Computed values

According to HSE06, zirconium oxide (space group P42/nmc) has a computed energy gap of 5.7 eV. Measurements on it find a band gap of 5.8 eV (tetragonal). According to OFR2, Ni4Mn3Co (space group P4/mmm) (+2.4% uniaxial strain along [110], other dimensions held) (remark: not the ground state) has a computed energy gap of 0.0 eV. According to BLYP, CdAu2GeSeSTe2 (space group Cm) (remark: doubtful: the gap is so narrow that the bands may be crossed or inverted) has a computed energy gap of 0.0 eV. At the LDA level, CdI2-type hafnium diselenide (-0.75% biaxial strain in the (0001) plane) shows a computed energy gap of 0.0 eV. In experiments on unstrained HfSe2 (P-3m1), the band gap is 1.24 eV (300 K, transmittance and thermoreflectance). According to HSE06, ordered Cd0.2Zn0.8S0.2Se0.8 (space group I-4m2) has a computed energy gap of 2.2 eV. According to B3PW91, SrSbH (space group R3m) has a computed energy gap of 1.3 eV. According to HSE06, RhCa2 (space group I4/mcm) has a computed energy gap of 0.0 eV. According to HSE12s, Sn2In7 (space group P-31m) has a computed energy gap of 0.0 eV. At the r2SCAN+D3(BJ) level, ordered In0.25Ga0.75BiS (space group P1) shows a computed energy gap of 0.5 eV. At the LDA level, SrB2PtO6 (space group R-3) (+3% biaxial strain in the (11-20) plane, other dimensions held) shows a computed energy gap of 2.0 eV. According to HSEsol, Sc2HfCu2 (space group P-3m1) has a computed energy gap of 0.0 eV. According to optB88-vdW, Ru3Ta2Sc (space group P4/mmm) (on the lattice of LaTa2Ru3) has a computed energy gap of 0.0 eV.